First-principles data

## Na7Lu8PdS16 (sodium lutetium palladium sulfide) [#12]
HSE06 results
cell volume per atom: 21.6 Å³ per atom

## ZrIn3 [I4/mmm]
r2SCAN+rVV10 results
cell volume per atom: 22.1 Å³ per atom

## Zn16S15I [#217], no spin
r2SCAN results
cell volume per atom: 20.4 Å³ per atom

## Ga32As31N [#215], no spin
r2SCAN results
cell volume per atom: 22.3 Å³ per atom

## hexagonal rhenium diboride [#194]
r2SCAN+rVV10 results
cell volume per atom: 9.0 Å³ per atom
experiment: volume 9.08 Å³/atom (diffraction)

## ThMg2Si2 (thorium magnesium silicide) [#123]
r2SCAN results
cell volume per atom: 20.7 Å³ per atom

## AlBaGeH [#156]
PBEsol results
cell volume per atom: 20.6 Å³ per atom
experiment: volume 21.32 Å³/atom (300 K, diffraction)

## intermetallic LiRhIn2 [#225]
r2SCAN results
cell volume per atom: 16.9 Å³ per atom

## YGeI [#164]
r2SCAN+rVV10 results
cell volume per atom: 29.4 Å³ per atom

## Na7Lu8AgS16 [R-3m], no spin
HSE06 results
cell volume per atom: 21.7 Å³ per atom

## Y2SbTe [P4/mmm]
r2SCAN+rVV10 results
cell volume per atom: 29.2 Å³ per atom

## intermetallic YCu31 [#221], no spin
r2SCAN results
cell volume per atom: 11.9 Å³ per atom

## AlSrSiH [#156]
r2SCAN+rVV10 results
cell volume per atom: 18.9 Å³ per atom

## YSiI [#164]
r2SCAN+rVV10 results
cell volume per atom: 27.4 Å³ per atom

## Ca15CoS16 (calcium cobalt sulfide) [#139]
r2SCAN results
cell volume per atom: 22.6 Å³ per atom

## NbSi31 (niobium silicide) [#217]
r2SCAN results
cell volume per atom: 20.5 Å³ per atom

## Ba2CuO2Br [R-3m]
r2SCAN+rVV10 results
cell volume per atom: 25.7 Å³ per atom
experiment: volume 25.94 Å³/atom (diffraction)

## CeMg2Si2 (cerium magnesium silicide) [#123]
r2SCAN results
cell volume per atom: 20.9 Å³ per atom
experiment: volume 20.83 Å³/atom (diffraction)

## intermetallic ScAu2Ga [#225]
r2SCAN results
cell volume per atom: 17.7 Å³ per atom

## YGaI [P-3m1]
r2SCAN+rVV10 results
cell volume per atom: 28.6 Å³ per atom

## Ga27SbAs26 [#216]
r2SCAN results
cell volume per atom: 23.0 Å³ per atom

## LaOs4B4 (lanthanum osmium boride) [#86]
r2SCAN+rVV10 results
cell volume per atom: 12.8 Å³ per atom

## AgSr2O2Br [#166]
r2SCAN+rVV10 results
cell volume per atom: 22.8 Å³ per atom